compound & space group & system & functional & remark & theoretical lowest direct band-gap energy E_dir [eV] & lab value \\
\hline
rhombohedral PbCdTe₂(112̄0) slab & R3̄m, #166 & d_slab = 6.7 Å & PBE & doubtful: the gap is so narrow that the bands may be crossed or inverted & 0.223 & - \\
HfSnO4 & Cmmm & (010) surface, 13.6 Å film & HSE06@PBE & - & 3.713 & - \\
alpha-GeTe & R3m & (11-20) surface, 8.3 Å film & LDA & - & 0.756 & - \\
orthorhombic Ba₂PtH₆(110) slab & Cmce, #64 & d_slab = 10.9 Å & PBEsol & - & 1.977 & - \\
diamond cubic Si(111) slab & - & 9.4-Å-thick slab passivated with hydrogen & HSE06@PBE & - & 2.550 & bulk Si (Fd-3m): smallest direct gap 3.4 eV (300 K) \\
CdI2-type MgI₂ & - & freestanding sheet, layer count 3 & HSE06@PBE & - & 4.867 & - \\
anatase HfO₂(110) slab & - & d_slab = 7.0 Å & HSE06@PBE & - & 5.093 & bulk HfO2 (monoclinic, P21/c): smallest direct gap 5.61 eV (powder, 300 K, diffuse reflectance) \\
monoclinic SnGe₂Te₃(010) slab & Cm, #8 & d_slab = 6.4 Å & HSE03 & - & 0.781 & - \\
1T-HfS2 & P-3m1 & sheet, 5 layers & LAK & - & 2.423 & - \\
rhombohedral LaYO₃(101̄0) slab & R32, #155 & d_slab = 5.2 Å & HSE06@PBE & - & 3.700 & - \\
rhombohedral ordered Ge₀.₇₅Si₀.₂₅(101̄1) slab & R3̄m, #166 & 3.4-Å-thick slab passivated with hydrogen & PBEsol & - & 2.026 & - \\
rhombohedral ordered PbS₀.₅Se₀.₅(112̄0) slab & R3̄m, #166 & d_slab = 8.6 Å & LDA & - & 1.247 & bulk PbS0.5Se0.5 (alloy, Fm-3m): band gap 0.33 eV (300 K) \\